Relaxed structures from a DFT study of Cu on Zr's site in ZrO2 (P21/c)

They can include metastable forms and reference structures, such as a clean host or a free molecule. Learned potentials proposed many of the starting structures, and made any amorphous part.

A periodic cell (CuO48Zr23, atomic moments summing to 0.9 μB), relaxed in r2SCAN with forces of up to 0.21 eV/Å left:
72
Lattice="6.0144 -5.2253 -5.2696 6.0144 5.2253 -5.2696 3.4302 0 10.5104" pbc="T T T"
O 8.554 0.904 -7.083
Zr 10.258 -0.246 -6.797
Zr 7.314 -2.877 -6.359
Zr 7.338 2.429 -6.369
O 9.052 -1.759 -6.05
O 10.907 1.287 -5.422
O 11.383 -1.28 -5.159
O 6.242 -1.229 -5.159
O 6.257 4.06 -5.118
O 8.016 -3.529 -4.416
O 8.085 1.76 -4.444
Zr 9.768 -2.438 -4.157
Zr 9.809 2.83 -4.193
Zr 12.056 0.2 -3.766
Zr 6.908 0.227 -3.744
O 8.634 -0.871 -3.457
O 5.46 -3.983 -2.82
O 10.477 1.344 -2.786
O 5.344 1.354 -2.748
O 5.811 -1.372 -2.535
O 10.966 -1.347 -2.532
O 5.852 3.864 -2.506
O 12.805 0.894 -1.879
O 7.672 -4.382 -1.781
O 2.529 0.876 -1.835
O 7.665 0.863 -1.82
Zr 4.243 -0.217 -1.545
Zr 9.403 -0.217 -1.544
Zr 14.576 -0.163 -1.545
Zr 6.476 -2.817 -1.135
Zr 6.496 2.385 -1.096
O 8.221 -1.75 -0.843
O 3.065 -1.734 -0.812
O 8.228 3.484 -0.819
O 4.911 1.259 -0.115
O 10.067 1.269 -0.132
O 5.402 -1.281 0.097
O 10.547 -1.266 0.103
O 7.262 -3.532 0.743
O 7.252 1.726 0.806
O 12.408 1.711 0.779
Zr 8.983 -2.396 1.08
Zr 8.972 2.844 1.102
Zr 6.053 0.223 1.507
Zr 11.207 0.219 1.522
O 7.765 -0.907 1.805
O 12.912 -0.909 1.842
O 2.634 -0.817 1.832
Cu 1.013 0.127 1.81
O 7.771 4.343 1.804
O 9.664 -3.896 2.438
O 4.485 1.337 2.512
O 9.641 1.345 2.501
O 4.921 -1.345 2.722
O 10.098 -1.35 2.734
O 10.114 3.889 2.735
O 6.823 0.9 3.408
Zr 8.539 -0.215 3.721
Zr 3.43 -0.227 3.756
Zr 5.623 -2.843 4.148
Zr 5.652 2.408 4.144
O 7.298 -1.68 4.444
O 7.374 3.534 4.446
O 9.054 -3.795 4.942
O 4.077 1.276 5.115
O 9.206 1.308 5.124
O 4.537 -1.271 5.374
O 6.417 1.743 6.04
Zr 8.15 -2.439 6.305
Zr 8.153 2.888 6.348
Zr 5.243 0.225 6.758
O 6.935 -0.903 7.066

A periodic cell (CuO48Zr23, atomic moments summing to 2.7 μB), relaxed in r2SCAN with forces of up to 0.25 eV/Å left:
72
Lattice="6.0144 -5.2253 -5.2696 6.0144 5.2253 -5.2696 3.4302 0 10.5104" pbc="T T T"
O 8.514 0.87 -7.065
Zr 10.247 -0.22 -6.804
Zr 7.338 2.431 -6.359
O 9.057 -1.775 -6.028
O 10.915 1.272 -5.402
O 6.273 -1.254 -5.159
O 11.406 -1.27 -5.157
O 6.244 4.043 -5.13
O 8.033 -3.683 -4.403
O 8.088 1.747 -4.431
Zr 9.897 -2.372 -4.159
Zr 9.821 2.837 -4.178
Zr 6.901 0.222 -3.748
Zr 12.086 0.235 -3.75
O 8.603 -0.965 -3.452
O 5.363 -3.936 -2.782
O 10.479 1.335 -2.772
O 5.347 1.36 -2.749
O 5.823 -1.361 -2.537
O 10.982 -1.335 -2.542
O 5.86 3.88 -2.512
O 12.817 0.904 -1.859
O 7.672 -4.365 -1.811
O 7.669 0.845 -1.825
O 2.505 0.867 -1.778
Zr 4.247 -0.227 -1.538
Zr 9.406 -0.222 -1.539
Zr 14.584 -0.169 -1.528
Zr 6.467 -2.839 -1.144
Zr 6.509 2.382 -1.115
O 3.084 -1.767 -0.833
O 8.223 -1.755 -0.845
O 8.233 3.476 -0.841
O 4.894 1.27 -0.114
O 10.057 1.272 -0.135
O 5.406 -1.266 0.093
O 10.546 -1.257 0.094
O 7.249 -3.497 0.768
O 7.238 1.742 0.798
O 12.392 1.73 0.792
Zr 8.968 -2.393 1.059
Zr 8.97 2.848 1.098
Zr 6.058 0.218 1.507
Zr 11.198 0.233 1.515
O 7.78 -0.88 1.797
O 12.906 -0.901 1.84
O 2.68 -0.831 1.798
Cu 0.953 0.044 1.8
O 7.782 4.351 1.809
O 9.664 -3.886 2.428
O 4.495 1.358 2.504
O 9.63 1.353 2.496
O 4.959 -1.344 2.73
O 10.094 -1.341 2.716
O 10.118 3.893 2.738
O 6.824 0.905 3.413
Zr 3.409 -0.216 3.719
Zr 8.529 -0.209 3.723
Zr 10.719 -2.828 4.074
Zr 5.622 -2.83 4.152
Zr 5.651 2.407 4.156
O 7.306 -1.675 4.448
O 7.356 3.536 4.45
O 9.095 -3.782 4.952
O 4.069 1.28 5.105
O 9.197 1.291 5.128
O 4.53 -1.264 5.376
O 6.399 1.746 6.057
Zr 8.144 -2.442 6.327
Zr 8.147 2.892 6.342
Zr 5.23 0.214 6.754
O 6.938 -0.878 7.067

A periodic cell (CuO96Zr47, atomic moments summing to 2.7 μB), relaxed in r2SCAN:
144
Lattice="-4.2916 10.4506 -5.2504 -4.2916 -10.4506 -5.2504 -6.8758 0 10.5295" pbc="T T T"
Cu -7.63 0.054 -8.711
O -9.213 1.297 -8.016
O -8.719 -1.345 -7.756
O -6.922 -4.348 -7.065
O -6.917 0.86 -7.041
Zr -10.328 -0.208 -6.784
Zr -8.121 2.39 -6.369
Zr -8.094 -2.836 -6.341
O -6.36 -1.746 -6.063
O -6.378 3.478 -6.065
O -4.643 -9.025 -5.533
O -4.531 -3.964 -5.363
O -9.687 1.277 -5.368
O -4.527 1.267 -5.37
O -4.529 6.507 -5.365
O -9.194 -1.263 -5.134
O -7.348 -3.485 -4.422
O -7.35 1.731 -4.446
O -7.339 6.968 -4.434
Zr -5.592 -7.673 -4.164
Zr -5.627 2.832 -4.151
Zr -5.586 8.107 -4.157
Zr -10.765 -2.39 -4.142
Zr -5.616 -2.397 -4.139
Zr -8.522 -5.021 -3.718
Zr -3.397 -5.015 -3.727
Zr -8.533 0.22 -3.723
Zr -3.381 0.217 -3.72
Zr -8.532 5.456 -3.721
Zr -3.395 5.451 -3.728
O -6.8 -6.113 -3.435
O -11.951 -0.867 -3.421
O -6.803 -0.873 -3.437
O -6.811 4.349 -3.435
O -10.109 -3.882 -2.728
O -4.952 -3.89 -2.735
O -10.111 1.34 -2.727
O -4.97 1.347 -2.742
O -4.961 6.589 -2.732
O -4.484 -6.588 -2.512
O -9.625 -1.346 -2.502
O -4.477 -1.348 -2.505
O -9.641 3.878 -2.488
O -4.482 3.888 -2.511
O -7.785 -4.358 -1.795
O -2.623 -4.361 -1.816
O -12.945 0.869 -1.751
O -7.785 0.871 -1.799
O -2.651 0.872 -1.814
O -7.785 6.097 -1.798
Zr -6.056 -5.452 -1.524
Zr -11.203 -0.225 -1.504
Zr -6.047 -0.221 -1.515
Zr -6.051 5.013 -1.518
Zr -8.967 -2.834 -1.091
Zr -3.797 -2.831 -1.088
Zr -8.963 2.39 -1.093
Zr -3.818 2.399 -1.098
Zr -8.966 7.616 -1.089
O -7.244 -6.959 -0.793
O -12.375 -1.755 -0.802
O -7.235 -1.744 -0.806
O -2.073 -1.727 -0.816
O -7.243 3.487 -0.808
O -2.119 3.526 -0.809
O -7.232 8.712 -0.808
O -10.547 -3.952 -0.096
O -5.385 -3.956 -0.109
O -10.562 1.271 -0.088
O -5.399 1.269 -0.108
O -10.542 6.484 -0.095
O -5.384 6.494 -0.104
O -10.064 -6.488 0.126
O -4.909 -6.492 0.122
O -10.054 -1.264 0.128
O -4.905 -1.269 0.124
O -10.066 3.951 0.148
O -4.921 3.957 0.122
O -8.217 -8.712 0.838
O -8.213 -3.491 0.834
O -8.224 1.742 0.832
O -3.068 1.736 0.819
O -8.213 6.976 0.834
O -13.383 -3.462 0.857
O -13.439 1.547 0.888
Zr -6.482 -7.619 1.115
Zr -11.648 -2.39 1.119
Zr -6.477 -2.402 1.113
Zr -11.585 2.841 1.142
Zr -6.485 2.833 1.113
Zr -9.403 -5.004 1.54
Zr -9.394 0.21 1.542
Zr -4.246 0.219 1.531
Zr -9.394 5.466 1.551
O -7.664 -0.875 1.821
O -2.519 -0.881 1.831
O -12.79 -0.847 1.842
O -7.67 4.362 1.822
O -7.686 -6.119 1.85
O -12.868 4.252 1.856
O -10.974 -3.883 2.532
O -5.829 -3.89 2.527
O -5.821 1.34 2.518
O -10.963 1.351 2.54
O -10.987 6.57 2.536
O -10.511 -6.576 2.749
O -10.491 -1.346 2.761
O -5.341 -1.349 2.755
O -10.493 3.888 2.757
O -5.345 3.879 2.751
O -10.489 9.112 2.767
O -3.483 0.882 3.447
O -8.656 -4.372 3.47
O -8.648 0.864 3.465
O -8.658 6.111 3.47
Zr -6.914 -0.224 3.744
Zr -6.918 5.02 3.737
Zr -6.933 -5.465 3.758
Zr -12.081 -5.447 3.756
Zr -12.047 -0.229 3.758
Zr -12.069 5.004 3.763
Zr -9.894 -8.068 4.127
Zr -9.832 -2.841 4.174
Zr -9.826 2.392 4.175
Zr -4.676 2.394 4.157
Zr -9.843 7.657 4.189
O -8.097 3.486 4.441
O -8.125 -6.998 4.521
O -8.099 -1.752 4.454
O -6.245 1.268 5.134
O -10.904 -6.494 5.392
O -10.911 -1.278 5.397
O -5.772 -1.272 5.385
O -10.927 3.963 5.386
O -10.932 9.264 5.413
O -9.068 -3.514 6.091
O -9.079 1.744 6.086
Zr -7.352 -2.388 6.383
Zr -7.351 2.837 6.354
Zr -5.103 0.208 6.781
O -8.527 -0.87 7.086
O -8.533 4.362 7.072
O -6.664 1.337 7.727
Zr -7.759 -0.181 9.032

A periodic cell (CuO48Zr23, net moment 3 μB), relaxed in HSE06:
72
Lattice="6.0144 -5.2253 -5.2696 6.0144 5.2253 -5.2696 3.4302 0 10.5104" pbc="T T T"
O 8.534 0.895 -7.091
Zr 10.245 -0.219 -6.809
Zr 7.341 2.429 -6.356
O 9.05 -1.758 -6.012
O 10.929 1.273 -5.414
O 6.266 -1.253 -5.152
O 11.401 -1.267 -5.149
O 6.233 4.035 -5.116
O 8.103 1.724 -4.457
O 8.018 -3.689 -4.401
Zr 9.904 -2.36 -4.164
Zr 9.811 2.838 -4.179
Zr 12.096 0.243 -3.75
Zr 6.912 0.22 -3.747
O 8.607 -0.973 -3.438
O 5.38 -3.937 -2.788
O 5.365 1.349 -2.758
O 10.492 1.339 -2.784
O 5.81 -1.36 -2.529
O 10.975 -1.333 -2.539
O 5.849 3.877 -2.495
O 12.827 0.915 -1.876
O 7.677 -4.364 -1.826
O 2.516 0.89 -1.79
O 7.688 0.868 -1.848
Zr 4.237 -0.226 -1.545
Zr 9.404 -0.224 -1.546
Zr 14.58 -0.174 -1.524
Zr 6.464 -2.839 -1.144
Zr 6.515 2.374 -1.114
O 3.063 -1.738 -0.805
O 8.206 -1.735 -0.833
O 8.219 3.492 -0.813
O 4.905 1.276 -0.126
O 10.075 1.271 -0.143
O 5.382 -1.269 0.1
O 10.533 -1.258 0.096
O 7.253 -3.501 0.752
O 7.245 1.725 0.782
O 12.41 1.714 0.773
Zr 8.96 -2.387 1.051
Zr 8.964 2.851 1.098
Zr 6.057 0.216 1.508
Zr 11.208 0.237 1.513
O 2.638 -0.884 1.847
O 7.768 -0.89 1.812
Cu 0.938 0.03 1.824
O 7.779 4.344 1.825
O 12.905 -0.913 1.853
O 9.676 -3.879 2.418
O 4.5 1.355 2.489
O 9.646 1.356 2.489
O 4.954 -1.342 2.739
O 10.085 -1.339 2.72
O 10.107 3.894 2.748
O 6.829 0.913 3.398
Zr 3.406 -0.229 3.724
Zr 8.521 -0.208 3.719
Zr 10.718 -2.823 4.068
Zr 5.632 -2.831 4.153
Zr 5.654 2.401 4.157
O 7.306 -1.665 4.464
O 7.347 3.543 4.465
O 9.103 -3.773 4.931
O 4.079 1.275 5.096
O 9.212 1.291 5.121
O 4.52 -1.264 5.383
O 6.409 1.731 6.041
Zr 8.147 -2.442 6.321
Zr 8.145 2.889 6.339
Zr 5.234 0.217 6.761
O 6.927 -0.892 7.086

A periodic cell (CuO48Zr23, net moment 1 μB), relaxed in HSE06 with forces of up to 0.18 eV/Å left:
72
Lattice="6.0144 -5.2253 -5.2696 6.0144 5.2253 -5.2696 3.4302 0 10.5104" pbc="T T T"
O 8.561 0.917 -7.1
Zr 10.248 -0.262 -6.791
Zr 7.309 -2.876 -6.368
Zr 7.346 2.43 -6.367
O 9.037 -1.751 -6.019
O 10.916 1.292 -5.439
O 11.365 -1.28 -5.136
O 6.226 -1.22 -5.149
O 6.252 4.09 -5.08
O 8.103 1.745 -4.459
O 8.01 -3.545 -4.422
Zr 9.814 2.819 -4.204
Zr 9.774 -2.432 -4.148
Zr 12.072 0.203 -3.761
Zr 6.914 0.23 -3.742
O 8.624 -0.89 -3.435
O 5.502 -3.996 -2.85
O 5.361 1.344 -2.762
O 10.494 1.335 -2.801
O 5.797 -1.377 -2.529
O 10.955 -1.351 -2.515
O 5.83 3.86 -2.471
O 12.817 0.906 -1.892
O 7.688 -4.368 -1.847
O 2.535 0.89 -1.847
O 7.678 0.878 -1.836
Zr 4.236 -0.219 -1.551
Zr 9.401 -0.221 -1.547
Zr 14.574 -0.169 -1.534
Zr 6.476 -2.813 -1.137
Zr 6.498 2.383 -1.097
O 3.062 -1.724 -0.793
O 8.21 -1.746 -0.832
O 8.216 3.506 -0.8
O 4.922 1.26 -0.125
O 10.084 1.269 -0.147
O 5.397 -1.287 0.097
O 10.527 -1.268 0.117
O 7.264 -3.544 0.723
O 7.26 1.713 0.788
O 12.42 1.693 0.76
Zr 8.969 -2.4 1.078
Zr 8.966 2.848 1.099
Zr 6.059 0.226 1.506
Zr 11.211 0.222 1.525
O 7.755 -0.918 1.821
O 2.596 -0.814 1.843
Cu 1.015 0.138 1.833
O 7.764 4.325 1.829
O 12.906 -0.922 1.865
O 9.676 -3.9 2.422
O 4.497 1.331 2.499
O 9.654 1.344 2.486
O 4.895 -1.351 2.721
O 10.081 -1.351 2.745
O 10.1 3.885 2.752
O 6.832 0.917 3.388
Zr 8.533 -0.213 3.717
Zr 3.437 -0.238 3.751
Zr 5.634 -2.85 4.149
Zr 5.662 2.406 4.155
O 7.286 -1.66 4.464
O 7.366 3.548 4.473
O 9.06 -3.772 4.917
O 4.085 1.27 5.098
O 9.224 1.32 5.111
O 4.524 -1.27 5.379
O 6.424 1.73 6.027
Zr 8.149 -2.435 6.295
Zr 8.16 2.899 6.349
Zr 5.25 0.229 6.758
O 6.921 -0.916 7.086

A periodic cell (CuO48Zr23, charge +1), relaxed in DD-RSH-CAM with forces of up to 0.28 eV/Å left:
72
Lattice="6.0144 -5.2253 -5.2696 6.0144 5.2253 -5.2696 3.4302 0 10.5104" pbc="T T T"
O 8.563 0.969 -7.114
Zr 10.29 -0.232 -6.869
Zr 7.377 -2.775 -6.394
Zr 7.357 2.434 -6.343
O 9.066 -1.667 -6.061
O 10.925 1.267 -5.379
O 6.192 3.969 -5.17
O 11.41 -1.276 -5.144
O 6.205 -1.248 -5.142
O 8.073 -3.393 -4.505
O 8.114 1.816 -4.387
Cu 6.817 -4.84 -4.309
Zr 9.941 2.621 -4.259
Zr 9.788 -2.394 -4.192
Zr 12.122 0.139 -3.763
Zr 6.925 0.219 -3.738
O 8.663 -0.849 -3.45
O 5.373 1.291 -2.774
O 10.569 1.251 -2.768
O 5.381 -3.808 -2.669
O 10.965 -1.392 -2.515
O 5.833 -1.291 -2.53
O 5.687 3.746 -2.441
O 2.57 0.935 -1.852
O 12.903 0.905 -1.935
O 7.842 -4.465 -1.842
O 7.697 0.869 -1.827
Zr 9.401 -0.249 -1.557
Zr 14.572 -0.244 -1.577
Zr 4.247 -0.201 -1.534
Zr 6.417 -2.74 -1.141
Zr 6.495 2.38 -1.122
O 8.23 -1.834 -0.896
O 8.27 3.508 -0.821
O 3.01 -1.589 -0.59
O 10.114 1.249 -0.146
O 4.95 1.253 -0.127
O 5.431 -1.323 0.062
O 10.486 -1.298 0.123
O 7.285 -3.62 0.636
O 12.454 1.648 0.721
O 7.275 1.698 0.78
Zr 8.942 -2.428 1.07
Zr 8.989 2.786 1.089
Zr 6.075 0.24 1.502
Zr 11.2 0.213 1.53
O 7.72 -0.97 1.822
O 12.886 -0.906 1.829
O 7.798 4.27 1.827
O 9.695 -3.88 2.435
O 1.92 -0.083 2.474
O 4.472 1.27 2.5
O 9.636 1.333 2.479
O 4.754 -1.414 2.631
O 10.068 -1.316 2.745
O 10.123 3.871 2.738
O 6.805 0.876 3.379
Zr 8.527 -0.225 3.728
Zr 3.625 -0.291 3.905
Zr 5.702 -2.926 4.163
Zr 5.668 2.404 4.158
O 7.294 -1.683 4.479
O 7.317 3.535 4.465
O 9.148 -3.869 4.973
O 9.272 1.285 5.107
O 4.144 1.236 5.154
O 4.603 -1.311 5.4
O 6.46 1.685 6.025
Zr 8.136 -2.422 6.362
Zr 8.137 2.862 6.37
Zr 5.269 0.236 6.817
O 6.894 -0.984 7.179

A periodic cell (CuO48Zr23, net moment 3 μB), relaxed in DD-RSH-CAM with forces of up to 0.12 eV/Å left:
72
Lattice="6.0144 -5.2253 -5.2696 6.0144 5.2253 -5.2696 3.4302 0 10.5104" pbc="T T T"
O 8.554 0.919 -7.123
Zr 10.242 -0.221 -6.806
Zr 7.35 2.426 -6.361
O 9.039 -1.742 -5.991
O 10.946 1.277 -5.432
O 11.385 -1.266 -5.133
O 6.249 -1.248 -5.144
O 6.222 4.049 -5.084
O 8.122 1.698 -4.489
O 8.007 -3.708 -4.407
Zr 9.901 -2.355 -4.159
Zr 9.803 2.845 -4.175
Zr 6.922 0.221 -3.752
Zr 12.104 0.248 -3.753
O 8.602 -0.986 -3.415
O 5.412 -3.95 -2.818
O 5.383 1.342 -2.772
O 10.511 1.34 -2.799
O 5.796 -1.361 -2.519
O 10.961 -1.332 -2.528
O 5.832 3.879 -2.474
O 7.683 -4.358 -1.858
O 7.707 0.893 -1.876
O 12.845 0.94 -1.902
O 2.527 0.911 -1.812
Zr 4.232 -0.23 -1.544
Zr 9.4 -0.225 -1.544
Zr 14.575 -0.174 -1.515
Zr 6.471 -2.848 -1.152
Zr 6.518 2.371 -1.117
O 3.047 -1.713 -0.779
O 8.189 -1.712 -0.811
O 8.2 3.514 -0.782
O 10.093 1.274 -0.158
O 4.916 1.28 -0.14
O 5.366 -1.271 0.111
O 10.516 -1.259 0.107
O 7.27 -3.524 0.725
O 12.43 1.691 0.745
O 7.26 1.7 0.757
Zr 8.952 -2.383 1.05
Zr 8.956 2.853 1.103
Zr 6.06 0.219 1.503
Zr 11.215 0.24 1.506
O 7.751 -0.912 1.839
Cu 0.941 0.014 1.848
O 2.599 -0.923 1.882
O 12.894 -0.933 1.876
O 7.763 4.323 1.856
O 9.692 -3.874 2.403
O 4.513 1.351 2.474
O 9.664 1.354 2.474
O 10.071 -1.335 2.73
O 4.939 -1.34 2.753
O 10.088 3.896 2.767
O 6.844 0.936 3.373
Zr 3.397 -0.235 3.725
Zr 8.515 -0.207 3.721
Zr 10.719 -2.819 4.059
Zr 5.639 -2.832 4.15
Zr 5.659 2.399 4.156
O 7.295 -1.645 4.488
O 7.332 3.567 4.495
O 9.113 -3.762 4.911
O 4.096 1.276 5.082
O 9.229 1.299 5.106
O 4.504 -1.266 5.397
O 6.424 1.709 6.019
Zr 8.148 -2.442 6.319
Zr 8.142 2.891 6.346
Zr 5.238 0.219 6.76
O 6.911 -0.918 7.109

A periodic cell (CuO48Zr23, net moment 3 μB), relaxed in DD-RSH-CAM with forces of up to 0.15 eV/Å left:
72
Lattice="6.0144 -5.2253 -5.2696 6.0144 5.2253 -5.2696 3.4302 0 10.5104" pbc="T T T"
O 8.592 0.906 -7.143
Zr 10.3 -0.234 -6.812
Zr 7.353 2.345 -6.426
Zr 7.341 -2.863 -6.326
O 9.056 -1.716 -6.034
O 10.921 1.283 -5.408
O 6.068 3.86 -5.296
O 11.379 -1.265 -5.162
O 6.23 -1.285 -5.116
O 8.075 1.738 -4.501
O 8.062 -3.513 -4.415
Zr 9.756 -2.425 -4.178
Zr 9.735 2.875 -4.151
Zr 12.032 0.222 -3.79
Zr 6.908 0.219 -3.744
O 8.623 -0.887 -3.421
O 5.353 1.338 -2.766
O 10.488 1.348 -2.795
O 5.491 -3.872 -2.736
O 5.784 -1.302 -2.493
O 10.955 -1.344 -2.508
O 5.822 3.875 -2.519
O 2.535 0.913 -1.873
O 7.693 0.93 -1.88
O 12.818 0.917 -1.929
O 7.78 -4.247 -1.585
Zr 9.389 -0.211 -1.554
Zr 14.554 -0.11 -1.647
Zr 4.203 -0.214 -1.535
Zr 6.398 -2.737 -1.078
Zr 6.5 2.403 -1.118
O 2.988 -1.685 -0.765
O 8.168 -1.653 -0.773
O 8.221 3.51 -0.783
O 4.941 1.267 -0.146
O 10.101 1.261 -0.15
O 5.332 -1.275 0.128
O 10.54 -1.286 0.114
O 7.275 -3.535 0.717
O 12.44 1.664 0.744
O 7.271 1.699 0.763
Zr 8.967 -2.379 1.068
Zr 8.958 2.841 1.086
Zr 6.076 0.234 1.507
Zr 11.221 0.209 1.506
O 7.753 -0.93 1.843
Cu 1.032 0.276 1.793
O 7.741 4.327 1.805
O 2.608 -0.858 1.915
O 12.901 -0.94 1.86
O 9.673 -3.904 2.404
O 4.528 1.331 2.492
O 9.675 1.327 2.469
O 10.095 3.879 2.696
O 4.972 -1.357 2.755
O 10.076 -1.362 2.758
O 6.852 0.924 3.379
Zr 3.486 -0.288 3.74
Zr 8.528 -0.255 3.731
Zr 5.648 2.382 4.124
Zr 5.644 -2.853 4.153
O 7.307 -1.687 4.489
O 7.454 3.537 4.476
O 9.109 -3.851 4.953
O 9.24 1.224 5.097
O 4.129 1.256 5.083
O 4.531 -1.288 5.37
O 6.418 1.712 6.006
Zr 8.155 -2.456 6.339
Zr 8.074 2.822 6.423
Zr 5.236 0.202 6.76
O 6.906 -0.936 7.104

A periodic cell (CuO48Zr23, charge -1), relaxed in HSE06 with forces of up to 0.15 eV/Å left:
72
Lattice="6.0144 -5.2253 -5.2696 6.0144 5.2253 -5.2696 3.4302 0 10.5104" pbc="T T T"
O 8.493 0.841 -7.088
Zr 10.304 -0.189 -6.85
Zr 7.342 -2.784 -6.419
Zr 7.343 2.375 -6.371
O 9.076 -1.722 -6.049
O 10.942 1.265 -5.346
O 6.232 3.879 -5.178
O 6.278 -1.321 -5.141
O 11.445 -1.24 -5.135
O 8.11 1.71 -4.465
O 8.168 -3.512 -4.433
Zr 9.955 -2.319 -4.173
Zr 9.817 2.846 -4.175
Zr 4.708 -2.457 -4.121
Zr 6.914 0.2 -3.749
Zr 12.091 0.267 -3.725
O 8.631 -0.954 -3.434
O 5.351 1.281 -2.774
O 10.503 1.362 -2.746
O 5.178 -3.798 -2.645
O 5.849 -1.337 -2.531
O 10.989 -1.313 -2.512
O 5.692 3.762 -2.458
O 7.693 0.891 -1.862
O 7.708 -4.25 -1.769
O 2.523 0.877 -1.759
O 12.844 0.909 -1.829
Zr 4.255 -0.237 -1.542
Zr 9.394 -0.22 -1.531
Zr 14.557 -0.224 -1.537
Zr 6.47 -2.864 -1.142
Zr 6.489 2.387 -1.137
O 3.059 -1.76 -0.824
O 8.199 -1.684 -0.793
O 8.207 3.498 -0.832
O 4.909 1.291 -0.133
O 10.061 1.278 -0.134
O 10.538 -1.258 0.105
O 5.365 -1.241 0.106
O 7.24 -3.459 0.822
O 7.234 1.739 0.801
O 12.384 1.741 0.787
Cu 1.135 0.081 1.003
Zr 8.96 -2.382 1.067
Zr 8.957 2.846 1.081
Zr 6.05 0.217 1.524
Zr 11.21 0.238 1.513
O 7.774 -0.87 1.82
O 12.901 -0.882 1.79
O 2.637 -0.842 1.757
O 7.79 4.362 1.819
O 9.668 -3.87 2.474
O 4.522 1.388 2.496
O 9.623 1.362 2.489
O 4.944 -1.324 2.735
O 10.088 -1.334 2.724
O 10.11 3.892 2.732
O 6.816 0.883 3.439
Zr 3.282 -0.168 3.668
Zr 8.514 -0.229 3.726
Zr 5.613 -2.801 4.158
Zr 5.634 2.391 4.173
O 7.357 -1.734 4.45
O 7.34 3.507 4.455
O 9.268 -3.972 5.105
O 9.211 1.223 5.127
O 4.07 1.278 5.128
O 4.517 -1.265 5.382
O 6.387 1.726 6.079
Zr 8.119 2.855 6.381
Zr 5.199 0.201 6.775
O 6.924 -0.897 7.084

A periodic cell (CuO48Zr23, charge -3), relaxed in HSE06 with forces of up to 0.11 eV/Å left:
72
Lattice="6.0144 -5.2253 -5.2696 6.0144 5.2253 -5.2696 3.4302 0 10.5104" pbc="T T T"
O 8.492 0.846 -7.08
Zr 10.31 -0.199 -6.841
Zr 7.335 2.41 -6.364
Zr 7.367 -2.865 -6.325
O 9.08 -1.71 -6.102
O 10.956 1.233 -5.349
O 6.186 3.887 -5.254
O 6.254 -1.254 -5.145
O 11.412 -1.275 -5.127
O 8.09 -3.379 -4.48
O 8.097 1.74 -4.47
Zr 9.774 -2.397 -4.197
Zr 9.846 2.838 -4.166
Zr 4.745 -2.477 -4.147
Zr 6.914 0.222 -3.751
Zr 12.057 0.22 -3.731
O 8.661 -0.836 -3.441
O 5.349 1.291 -2.784
O 10.489 1.354 -2.743
O 5.183 -3.792 -2.633
O 5.872 -1.337 -2.529
O 10.954 -1.332 -2.497
O 5.692 3.761 -2.456
O 2.549 0.868 -1.843
O 7.673 0.896 -1.83
O 12.803 0.874 -1.828
O 7.713 -4.312 -1.654
Zr 4.262 -0.25 -1.562
Zr 9.386 -0.216 -1.528
Zr 14.569 -0.201 -1.537
Zr 6.485 -2.888 -1.136
Zr 6.457 2.393 -1.109
O 3.074 -1.755 -0.828
O 8.211 -1.712 -0.802
O 8.19 3.479 -0.797
O 4.914 1.258 -0.142
O 10.058 1.277 -0.125
O 5.386 -1.262 0.099
O 10.53 -1.256 0.125
O 7.236 1.732 0.82
O 12.373 1.752 0.802
O 7.218 -3.449 0.87
Zr 8.967 -2.398 1.091
Zr 8.956 2.846 1.081
Cu 1.176 0.061 1.183
Zr 6.046 0.21 1.529
Zr 11.208 0.232 1.531
O 7.799 -0.855 1.808
O 12.913 -0.859 1.773
O 7.778 4.354 1.82
O 2.76 -0.949 1.874
O 9.672 -3.907 2.453
O 4.498 1.348 2.491
O 9.622 1.363 2.497
O 10.087 -1.358 2.745
O 10.126 3.89 2.698
O 5.07 -1.348 2.751
O 6.825 0.9 3.428
Zr 3.314 -0.212 3.686
Zr 8.535 -0.234 3.731
Zr 5.636 -2.816 4.159
Zr 5.629 2.396 4.155
O 7.296 3.536 4.444
O 7.327 -1.696 4.45
O 9.072 -3.84 4.985
O 4.091 1.29 5.136
O 9.203 1.253 5.119
O 4.502 -1.258 5.36
O 6.415 1.734 6.054
Zr 8.137 2.884 6.346
Zr 5.228 0.215 6.759
O 6.943 -0.905 7.063

A periodic cell (CuO48Zr23, charge +2, net moment 1 μB), relaxed in DD-RSH-CAM with forces of up to 0.18 eV/Å left:
72
Lattice="6.0144 -5.2253 -5.2696 6.0144 5.2253 -5.2696 3.4302 0 10.5104" pbc="T T T"
O 8.572 0.978 -7.123
Zr 10.31 -0.211 -6.885
Zr 7.431 -2.71 -6.444
Zr 7.384 2.418 -6.352
O 9.085 -1.654 -6.047
O 10.924 1.274 -5.378
O 6.17 4.025 -5.162
O 11.405 -1.28 -5.131
O 6.197 -1.236 -5.145
O 7.986 -3.371 -4.525
O 8.119 1.81 -4.401
Zr 9.823 -2.372 -4.17
Zr 9.94 2.624 -4.248
Zr 12.125 0.148 -3.777
Zr 6.925 0.226 -3.739
O 8.658 -0.87 -3.449
O 10.59 1.246 -2.765
O 5.368 1.295 -2.773
O 5.36 -3.791 -2.675
O 10.961 -1.4 -2.527
O 5.817 -1.273 -2.527
O 5.687 3.751 -2.444
O 7.856 -4.466 -1.914
O 12.94 0.914 -1.944
O 7.705 0.88 -1.842
O 2.565 0.956 -1.848
Zr 9.399 -0.248 -1.56
Zr 4.24 -0.18 -1.517
Zr 6.415 -2.73 -1.144
Zr 6.498 2.378 -1.128
O 8.221 -1.821 -0.892
O 8.264 3.511 -0.827
O 2.993 -1.559 -0.566
O 10.127 1.249 -0.151
O 4.935 1.262 -0.12
O 5.43 -1.326 0.061
O 10.485 -1.3 0.112
O 7.297 -3.642 0.607
O 12.475 1.642 0.719
O 7.279 1.678 0.766
Cu 0.873 0.362 0.883
Zr 8.932 -2.426 1.061
Zr 8.998 2.759 1.07
Zr 6.079 0.233 1.503
Zr 11.202 0.211 1.514
O 7.713 -0.984 1.836
O 12.878 -0.917 1.837
O 7.783 4.234 1.823
O 9.683 -3.864 2.444
O 1.954 -0.098 2.415
O 4.468 1.279 2.495
O 9.638 1.326 2.472
O 4.766 -1.418 2.638
O 10.08 -1.291 2.733
O 10.118 3.859 2.733
O 6.799 0.866 3.384
Zr 8.523 4.903 3.647
Zr 8.53 -0.213 3.726
Zr 3.621 -0.307 3.901
Zr 5.717 -2.925 4.161
Zr 5.649 2.387 4.155
O 7.319 -1.701 4.491
O 7.314 3.506 4.464
O 9.188 -3.878 4.965
O 9.275 1.311 5.104
O 4.13 1.226 5.153
O 4.607 -1.314 5.4
O 6.443 1.682 6.033
Zr 8.099 -2.361 6.409
Zr 8.119 2.851 6.387
Zr 5.24 0.245 6.82
O 6.867 -0.979 7.2
